Simulation summary

Calculations on monoclinic Cr3Li2S6 (C2/m) with PBE yield a largest atomic moment of 2.39 μB, a magnetisation of 0.00 T and a size of the spin polarisation at Fermi level of 0.0 %.
Calculations on cubic Co2PbZr (Fm-3m) with r2SCAN yield a largest atomic moment of 1.27 μB, a magnetisation of 0.36 T, a size of the spin polarisation at Fermi level of 89 % and a lead of parallel spins over the best other order of 109 meV per magnetic atom.
With r2SCAN+U+rVV10, we obtain for rhombohedral CoI6Tc (R3) (remark: the magnetic order is undecided) a largest atomic moment of 2.60 μB and a magnetisation of 0.00 T.
As measured, CuMnNiSb (F-43m) has a saturation moment per atom of 0.9625 μB (LiMgPdSb-type cubic Heusler, powder, 5 K, SQUID VSM magnetisation). Calculations on cubic CuMnNiSb (F-43m) with r2SCAN yield a largest atomic moment of 3.93 μB, a magnetisation of 0.89 T, a size of the spin polarisation at Fermi level of 17 % and a lead of parallel spins over the best other order of 81 meV per magnetic atom.
With r2SCAN+U+rVV10, we obtain for triclinic GaH6O6V (P1) (remark: the magnetic order is undecided) a largest atomic moment of 1.55 μB, a magnetisation of 0.23 T and a lead of parallel spins over the best other order of 0.0 meV per magnetic atom.
Experimentally, Co0.5Mn0.5B (alloy, Pnma) has a saturation moment per atom of 0.4245 μB (VSM). Calculations on monoclinic B2CoMn (P2_1/m) with r2SCAN yield a largest atomic moment of 2.15 μB, a magnetisation of 0.00 T, a size of the spin polarisation at Fermi level of 0.0 % and a lead of parallel spins over the best other order of -10 meV per magnetic atom.
Calculations on orthorhombic Br4Cs2V (Imma) with r2SCAN+U yield a largest atomic moment of 2.51 μB, a magnetisation of 0.00 T and a lead of parallel spins over the best other order of -118.7 meV per magnetic atom.
Calculations on hexagonal C2TiV (P6_3/mmc) with r2SCAN yield a largest atomic moment of 0.45 μB, a magnetisation of 0.19 T, a size of the spin polarisation at Fermi level of 37 % and a lead of parallel spins over the best other order of 5 meV per magnetic atom.